First-principles data

According to r²SCAN, CsZnTlF<sub>4</sub> (No. 107) (+3% uniaxial deformation along [001], cell otherwise fixed) has a calculated lowest direct bandgap of 4.916 eV.
According to HSE06, AlS (R-3m) has a calculated lowest direct bandgap of 3.317 eV.
According to HSE06, Cs<sub>2</sub>Ba<sub>2</sub>AsSb (No. 99) (at p = 1 GPa) has a calculated lowest direct bandgap of 1.657 eV.
At the HSE06 level, Pb<sub>5</sub>SnTe<sub>6</sub> (No. 12) (biaxial ε<sub>∥</sub> = +0.75%, (100) plane) shows a calculated lowest direct bandgap of 0.890 eV.
According to PBE0, FeB<sub>2</sub> (No. 62) (at p = 5 GPa) has a calculated lowest direct bandgap of 2.052 eV.
According to HSE06, Cs2Cu2Cl2IBr (Amm2) (+3% uniaxial strain along [001]) has a calculated lowest direct bandgap of 3.256 eV, an elastic strain energy of 1.244 meV/atom and a uniaxial stress σ (positive in tension) of 0.400 GPa.
Measurements on CuInS2 (I-42d) find a band gap of 1.5 eV (optical absorption and thermoreflectance). At the SCAN level, CuAu-ordered CuInS<sub>2</sub> shows a calculated lowest direct bandgap of 0.258 eV.
According to GW (G₀W₀@HSE06), AsTaO<sub>4</sub> (No. 88) has a calculated lowest direct bandgap of 3.589 eV.
Experimentally, SrHfO3 (Pnma) has a band gap of 6.1 eV (film, spectroscopic ellipsometry). According to DD-r2SCANH, SrHfO<sub>3</sub> (No. 63) (under biaxial strain of +3% in the (010) plane, other dimensions fixed) has a calculated lowest direct bandgap of 6.473 eV.
Measurements on unstrained AgAlSe2 (I-42d) find a band gap of 2.7 eV (powder, diffuse reflectance). According to HSE06, AgAlSe2 (P3m1) (-1.5% biaxial strain in the (0001) plane) has a calculated lowest direct bandgap of 1.926 eV.
According to DD-r2SCANH, Ag<sub>2</sub>AlBS<sub>4</sub> (No. 82) has a calculated lowest direct bandgap of 3.846 eV.
According to r²SCAN, RbRhTe<sub>2</sub> (No. 166) has a calculated lowest direct bandgap of 0.914 eV.
According to HSE06, Ba<sub>2</sub>LuVO<sub>6</sub> (No. 225) (at the lattice parameters of Ba<sub>2</sub>ScVO<sub>6</sub>) has a calculated lowest direct bandgap of 3.082 eV.
According to HSE06+D3, CClF3 (Cmc21) (at 6 GPa) has a calculated lowest direct bandgap of 8.789 eV.
According to HISS, ScTaO<sub>4</sub> (No. 30) has a calculated lowest direct bandgap of 6.122 eV.
At the LDA (VWN) level, CsYS<sub>2</sub> (No. 166) shows a calculated lowest direct bandgap of 2.440 eV.
At the HSE06 level, In<sub>2</sub>GaP<sub>2</sub>As (No. 119) (under biaxial strain of +3% in the (001) plane, other dimensions fixed) shows a calculated lowest direct bandgap of 0.883 eV.
According to HISS+SOC, CaMg<sub>3</sub>Ta<sub>2</sub>N<sub>6</sub> (No. 1) has a calculated lowest direct bandgap of 4.800 eV.
At the r²SCAN level, GeHf2C3 (P3m1) shows a calculated lowest direct bandgap of 1.025 eV.
According to DD-PBE0, CsBaCl<sub>3</sub> (No. 127) (at the lattice parameters of CsSrCl<sub>3</sub>) has a calculated lowest direct bandgap of 8.292 eV.
At the WC level, MgCd<sub>3</sub>Se<sub>4</sub> (No. 156) shows a calculated lowest direct bandgap of 0.977 eV.
According to DD-r2SCANH, Sr<sub>2</sub>YAuO<sub>6</sub> (No. 225) has a calculated lowest direct bandgap of 4.090 eV.
According to vdW-DF3-opt2, MgS<sub>2</sub> (No. 205) (under biaxial strain of +2% in the (001) plane, other dimensions fixed) has a calculated lowest direct bandgap of 2.474 eV.
At the HSE06 level, Al<sub>3</sub>NAs<sub>2</sub> (No. 119) (at p = 12 GPa) shows a calculated lowest direct bandgap of 1.353 eV.